Calculated properties

## La4Ti3O12 (space group R-3)
HSE06, of the electrons alone, at long wavelengths results
refractive index anisotropy (Δn): 0.138
refractive index: 2.244

## Y3ScO6 (space group Ia-3, #206)
r2SCAN, of the electrons alone, at long wavelengths results
refractive index anisotropy (Δn): 0.000
refractive index: 1.971

## CaY2O4 (space group Pnma, #62)
r2SCAN, of the electrons alone, at long wavelengths results
refractive index anisotropy (Δn): 0.046
refractive index: 1.980

## calcite-type InBO3 (space group R-3c, #167)
HSE06, of the electrons alone, at long wavelengths results
refractive index anisotropy (Δn): 0.098
refractive index: 1.816
expt.: refractive index 1.7717 (at 643.8 nm, along c, minimum-deviation prism)

## Ruddlesden-Popper Sr2TiO4 (space group I4/mmm)
r2SCAN, of the electrons alone, at long wavelengths results
refractive index anisotropy (Δn): 0.052
refractive index: 2.133

## HfZr3O8 (space group P-1, #2)
r2SCAN, of the electrons alone, at long wavelengths results
refractive index anisotropy (Δn): 0.094
refractive index: 2.186

## SrBiO3 (space group P21/c, #14)
r2SCAN, of the electrons alone, at long wavelengths results
refractive index anisotropy (Δn): 0.077
refractive index: 2.641